First-principles data

* Al3InSb2As2 (Pmm2): PBEsol average electron effective mass 0.07 mₑ
* ErBi2O4Cl (P4/mmm): PBEsol calculated energy gap 0.44 eV
* TiTaNb5N7 (I4mm), +3.6% shear strain between [001] and [100]: PBEsol D(E) averaged from about 0.4 eV below to about 0.4 eV above EF 0.447 states/eV per atom
* TaNb5Mo6Al4 (C2), +2.4% biaxial strain in the (001) plane: PBE (remark: doubtful) D(E) averaged from about 0.4 eV below to about 0.4 eV above EF 0.879 states/eV per atom
* NaLaZr2O6 (P4/mmm): r2SCAN E_form -3.48 eV atom⁻¹
* LiZnB2 (P-6m2): WC D(E) averaged from about 0.2 eV below to about 0.2 eV above EF 0.158 states/eV per atom, average Fermi velocity 10.27 10⁵ m/s
* akimotoite (MgSiO3), -2% uniaxial strain along [0001]: PET-OMat-S (machine-learned potential) energy relative to the unstrained structure 3.666 meV per atom, σ (uniaxial, tension positive) -6.513 GPa
* fluorite-type CoSi2 (Fm-3m), -3% biaxial strain in the (001) plane: rSCAN calculated energy gap 0.00 eV
* PtNiSi (F-43m): PBEsol a-axis lattice constant 5.546 Å, calculated density 10.98 g/cm3, mean nearest-neighbor separation 2.401 Å, shortest Si–neighbor distance in the first coordination shell 2.401 Å, maximum first-shell bond length around silicon 2.401 Å
* GeBr4 (P21/c), at 2 GPa: LDA (remark: doubtful) hole conductivity effective mass (directional harmonic mean) 1.639 mₑ
* TiSnSe4 (P-3m1), +1.5% biaxial strain in the (0001) plane, other dimensions held: LDA energy relative to the unstrained structure 4.717 meV per atom, average in-plane stress (tensile positive) 2.155 GPa
* CaZn2P2 (P-3m1): PET-MAD-S 1.6 (machine-learned potential) volume 19.0 A^3/atom [measured: volume 19.31 Å³/atom (diffraction)]
* WSSe, sheet, +2% biaxial strain in its plane: Stillinger-Weber (force field) lowest ω_opt(Γ) (< 0 if imaginary) 200.8 cm^-1
* GaGe (I-4m2): PBEsol D(E) averaged from about 0.2 eV below to about 0.2 eV above EF 0.440 states/eV per atom, average Fermi velocity 11.27 10⁵ m/s
* monoclinic ZrO2 (P21/c): GLLB-SC calculated smallest direct gap 6.694 eV [measured: smallest direct gap 5.3 eV (monoclinic, electron energy loss spectroscopy)]
* PbTi2SnO6 (P4mm), +1.5% biaxial strain in the (110) plane: PBEsol volume 13.2 A^3/atom
* Hf2CN (P4/mmm), -1.6% biaxial strain in the (001) plane: PBEsol (remark: without LO-TO splitting) highest optical phonon frequency at Γ 594 cm^-1
* Pb2HfTiO6 (P4/mmm): PBEsol (remark: doubtful) E_form -2.42 eV atom⁻¹
* TaNbW5Mo (R3m): r2SCAN a-axis lattice constant 4.525 Å, c-axis lattice parameter 22.14 Å, calculated density 16.36 g/cm3, mean nearest-neighbor separation 2.739 Å
* RhIrAl2 (P4/mmm): SevenNet-0 (machine-learned potential) incompressibility 218 GPa
* Ga3PAs2 (P3m1), -1.5% biaxial strain in the (0001) plane: PBE (remark: without LO-TO splitting) highest optical phonon frequency at Γ 346 cm^-1
* B2NP (P-6m2): LDA lowest ω_opt(Γ) (< 0 if imaginary) -238.5 cm^-1
* MoSi2-type Au2Al, at 12 GPa: EAM (force field) (remark: without LO-TO splitting) highest optical phonon frequency at Γ 258 cm^-1
* Ga3AlAs4 (P3m1): GFN1-xTB (tight binding) volume 23.4 A^3/atom